Simulation summary

PBEsol gives N2 Pd1 Ti1 (P6$_3$/mmc) a ρ$_{calc}$ of 7.442 g cm⁻³, an average nearest-neighbor distance of 2.122 Å, a length of lattice vector a of 3.021 Å, a lattice constant c of 10.29 Å and a mean bond length between the Pd site and its 6 nearest neighbours of 2.271 Å.
r2SCAN predicts that Ta1 W3 (Ama2) has a ρ$_{calc}$ of 18.24 g cm⁻³, an average nearest-neighbor distance of 2.624 Å, a length of lattice vector a of 5.104 Å, a cell length b of 7.227 Å, a lattice constant c of 7.229 Å and a mean bond length between the Ta site and its 14 nearest neighbours of 2.968 Å.
PBEsol gives hexagonal La2O2S (P-3m1) a ρ$_{calc}$ of 5.915 g cm⁻³, an average nearest-neighbor distance of 2.520 Å, a length of lattice vector a of 4.016 Å, a lattice constant c of 6.872 Å and a mean bond length between the La site and its 4 nearest neighbours of 2.402 Å. Experiment gives La2O2S (P-3m1) a density of 5.81 g/cm³ (hexagonal) and a = 4.052 Å (powder XRD).
r2SCAN gives Fe1 O3 Sb1 (R3m) a ρ$_{calc}$ of 5.745 g cm⁻³, an average nearest-neighbor distance of 1.940 Å, a length of lattice vector a of 5.633 Å, a lattice constant c of 7.121 Å and a mean bond length between the Sb site and its 3 nearest neighbours of 2.026 Å.
PBEsol predicts that Hf3N4 (I-43d) has a ρ$_{calc}$ of 9.286 g cm⁻³, an average nearest-neighbor distance of 2.042 Å, a length of lattice vector a of 7.507 Å and a mean bond length between the Hf site and its 4 nearest neighbours of 2.042 Å. When Hf3N4 (cubic (c-Hf3N4), I-43d) is measured, the density is 13.06 g/cm³.
PBEsol predicts that PdNiIn (P4/nmm) has a ρ$_{calc}$ of 9.909 g cm⁻³, an average nearest-neighbor distance of 2.650 Å, a length of lattice vector a of 3.841 Å, a lattice constant c of 6.359 Å and a mean bond length between the In site and its 9 nearest neighbours of 2.682 Å.
PBEsol predicts that K3 Na4 Rb1 S4 (P$\bar{4}$3m) has a ρ$_{calc}$ of 2.023 g cm⁻³, an average nearest-neighbor distance of 3.025 Å, a length of lattice vector a of 7.029 Å and a mean bond length between the S site and its 8 nearest neighbours of 3.044 Å.
PBE gives gamma′-Fe$_4$C (Pm$\bar{3}$m) (AFM, alternating (111) planes) a ρ$_{calc}$ of 7.332 g cm⁻³ and an average nearest-neighbor distance of 2.032 Å.